L10 PtFe (P4/mmm) | PW91 | net magnetic moment μ: 1.6 Bohr magnetons per atom; vs measured: net moment = 1.7 μB/atom
FeNi4Ag3O8 (C2/m, no. 12) | r2SCAN | net magnetic moment μ: 0.1 Bohr magnetons per atom
Ca2CuS3 (P-6) | PBE | net magnetic moment μ: 0.2 Bohr magnetons per atom
CoPd2Ni (P3m1, no. 156) | LDA | net magnetic moment μ: 0.8 Bohr magnetons per atom
CaCr2PAs (I4mm, no. 107) | TPSS | net magnetic moment μ: 0.6 Bohr magnetons per atom
WCr3O8 (Cmmm, no. 65), (001) plane strained biaxially by +1.6% | PBE | net magnetic moment μ: 0.7 Bohr magnetons per atom
rhombohedral vanadium sesquioxide | LDA | net magnetic moment μ: 0.4 Bohr magnetons per atom
CuCr2O3 (C2/m, no. 12) | PBE+U | net magnetic moment μ: 0.2 Bohr magnetons per atom
Sr2MnPtO6 (P4/mmm, no. 123) | PW91 | net magnetic moment μ: 0.3 Bohr magnetons per atom
Co3Ge2 (P-6m2), -1.5% uniaxial strain along [0001] | PBEsol | net magnetic moment μ: 0.4 Bohr magnetons per atom
H2FeO2, sheet, +0.5% biaxial strain in its plane | r2SCAN | net magnetic moment μ: 0.8 Bohr magnetons per atom
L12 MnPt3 | BLYP | net magnetic moment μ: 1.1 Bohr magnetons per atom; vs measured: saturation moment per atom = 1.03 μB (Cu3Au type, 77 K)
NbTi3O8 (C2/m, no. 12), (001) plane strained biaxially by +0.75% | PBE | net magnetic moment μ: 0.1 Bohr magnetons per atom
Ag2FeF5 (I4_1/amd, no. 141) | r2SCAN | net magnetic moment μ: 0.6 Bohr magnetons per atom
TiNbO4 (I-4m2, no. 119), (001) plane strained biaxially by +0.8% | PBE | net magnetic moment μ: 0.1 Bohr magnetons per atom
MnNi2Si (Fm-3m) | PBE | net magnetic moment μ: 1.0 Bohr magnetons per atom
Cr3NiPb4 (P-3m1, no. 164) | r2SCAN | net magnetic moment μ: 1.4 Bohr magnetons per atom
Ti3TaO8 (P2/m) | LDA | net magnetic moment μ: 0.0 Bohr magnetons per atom
Sr2CdFeO4 (I4/mmm) | LAK | net magnetic moment μ: 0.5 Bohr magnetons per atom
CoAl (R-3m) | PBEsol | net magnetic moment μ: 0.3 Bohr magnetons per atom
Mn3Ni3AsP2 (P-6, no. 174) | PBE (remark: not the ground state) | net magnetic moment μ: 0.8 Bohr magnetons per atom
CrMnTe2 (P-3m1, no. 164) | HSEsol | net magnetic moment μ: 2.1 Bohr magnetons per atom
Nd2PdO4 (I4/mmm, no. 139), fixed Nd2CuO4 cell | PBE | net magnetic moment μ: 0.9 Bohr magnetons per atom
BiFeO3 (R3c), +1.5% biaxial strain in the (0001) plane | WC (remark: not the ground state) | net magnetic moment μ: 0.8 Bohr magnetons per atom; vs measured: BiFeO3 (perovskite): saturation moment per atom = 0.01 μB (in a saturating field, 5 K, weak ferromagnetism of canted antiferromagnet, epitaxial film, SQUID magnetometry)
LiRu3Si2 (P6/mmm, no. 191) | PW91 | net magnetic moment μ: 0.1 Bohr magnetons per atom
Nb2WVS8 (P3m1, no. 156) | PBE+D3(BJ) | net magnetic moment μ: 0.1 Bohr magnetons per atom
chromium arsenide (P6_3/mmc, no. 194) | r2SCAN | net magnetic moment μ: 1.5 Bohr magnetons per atom; vs measured: CrAs (zincblende, F-43m): saturation moment per atom = 1.5 μB (film, 300 K, epitaxial on GaAs(001), field in plane, SQUID magnetometry)
Fe3Co2Pt (P4/mmm, no. 123), (001) plane strained biaxially by -0.75% | PBEsol | net magnetic moment μ: 1.9 Bohr magnetons per atom
Fe6PtCu (P4/mmm), on the lattice of Fe6PtAu | vdW-DF-cx | net magnetic moment μ: 2.0 Bohr magnetons per atom
AuCo2Sn (P-6m2), spins ferromagnetic | PBEsol | net magnetic moment μ: 0.6 Bohr magnetons per atom
Ba2RuTaO6 (P4/mmm), +3.6% biaxial strain in the (001) plane | PBEsol | net magnetic moment μ: 0.1 Bohr magnetons per atom
Fe3Co (Cmmm, no. 65) | LDA (VWN) | net magnetic moment μ: 2.0 Bohr magnetons per atom; vs measured: Fe0.75Co0.25 (alloy, Im-3m): saturation moment per atom = 2.45 μB (magnetization)